Calculated properties

Calculations on colquiriite-type LiSAF with vdW-DF2 yield a volume of 13.4 Å³ per atom. With revPBE+D3, we obtain for pyrophanite (manganese titanate) (remark: D3 may have made this false; in its own antiferromagnetic order) a net moment of 0.00 μB per atom. Calculations on L21 SnZrPd2 with vdW-DF3-opt2 yield a lattice constant a of 6.587 Å. Experiment gives it a = 6.561 Å (cubic MnCu2Al-type full Heusler, 300 K, powder XRD). With AM05, we obtain for rhombohedral boron carbide a bulk modulus of 232 GPa. As measured, it has a bulk modulus of 240 GPa (ceramic, 298 K, sample density 2514 kg/m3, ultrasonic). With BLYP, we obtain for iridium diselenide (IrSe2) in Pnma an energy of formation of -0.29 eV per atom. With BEEF-vdW, we obtain for CdI2-type zirconium diselenide (remark: without LO-TO splitting) a top optical phonon of 239 cm⁻¹. With revTPSS, we obtain for pyrite-type manganese ditelluride a lattice constant a of 6.533 Å. In experiments on MnTe2 (Pa-3), a = 6.951 Å (single crystal, single-crystal X-ray diffraction). Calculations on 1:2 ordered perovskite barium magnesium tantalate with HSEsol (remark: of the electrons alone, at long wavelengths) yield a refractive index of 2.03 and a birefringence of 0.0201. Calculations on ilmenite (iron(II) titanate) with DFT (PBEsol) yield an isotropic shear modulus of 62.4 GPa, an isotropic Young's modulus of 170 GPa, an isotropic Poisson's ratio of 0.360, an elastic constant C11 of 329 GPa, an elastic constant C12 of 176 GPa and an elastic constant C13 of 140 GPa. Calculations on hexagonal chromium monohydride in P6_3/mmc with optB86b-vdW yield a spin moment of Cr of 0.00 μB. With BEEF-vdW, we obtain for chalcopyrite cadmium germanium phosphide an energy of formation of -0.11 eV per atom. In the lab, CdGeP2 (I-42d) shows a formation enthalpy of -97.2 kJ/mol. With rVV10, we obtain for zinc-blende HgSe in F-43m a bulk modulus of 44 GPa. In experiments on it, the bulk modulus is 50 GPa (zincblende). Calculations on rhombohedral LAO with r2SCANh yield an elastic constant C33 of 416 GPa, an elastic constant C44 of 126 GPa and an elastic constant C66 of 110 GPa. As measured, it has a C33 of 411 GPa (Brillouin scattering and ultrasound), a C44 of 121 GPa (Brillouin scattering and ultrasound) and a C66 of 93 GPa (Brillouin scattering and ultrasound). Calculations on CsOH in Cmc21 with hybrid DFT (HSE06) yield a volume of 19.4 Å³ per atom. Calculations on Fe4O5 in Cmcm with r2SCAN+rVV10 (remark: in its own antiferromagnetic order) yield a net moment of 0.00 μB per atom. With HSE06+D3, we obtain for hcp scandium a Debye temperature of 436 K. In experiments on Sc (P63/mmc), the Debye temperature is 360 K (compiled low-temperature limit).